DFT results

Compound, Space group, Case, Functional, Remark, Magnetic moment [μB/atom], expt.
orthorhombic Nb₂RuIrO₈, Cmmm, [010] axis strained uniaxially by +3%, PBE, -, 0.09, -
tetragonal CoTiSbO₆, P4₂nm, -, PBE+U, -, 0.00, -
Sr2CoMnO5, P4/mmm, "+2.4% uniaxial strain along [001], other dimensions held", PBE, -, 0.63, -
orthorhombic Cu₂CoSnS₄, Fmm2, [001] axis strained uniaxially by +3%, PBEsol, -, 0.00, -
rhombohedral TiBiFe₂O₆, R3, under 6 GPa, HSE06, not the ground state, 0.90, -
MgAgAs-type ErNiSb, -, under biaxial strain of -2.25% in the (001) plane, PBEsol, -, 0.95, -
Cu3V2MnO6, C2/m, -, PBE+U, -, 0.67, -
orthorhombic SrMnOF₄, Fdd2, -, r2SCAN, -, 0.43, -
L10 CoPt, P4/mmm, at 3 GPa, PBEsol, -, 1.09, CoPt (P4/mmm) at ambient pressure: net moment 1.2 μB/atom
hcp Co, -, -, r2SCAN, -, 1.76, saturation moment per atom 1.7 μB (hcp)
GdYO2, R3m, -1% biaxial strain in the (0001) plane, PBE, -, 2.11, -
tetragonal BiFeO₃, -, under 3 GPa, LDA, -, 0.00, "BiFeO3 (perovskite): saturation moment per atom 0.01 μB (in a saturating field, 5 K, weak ferromagnetism of canted antiferromagnet, epitaxial film, SQUID magnetometry)"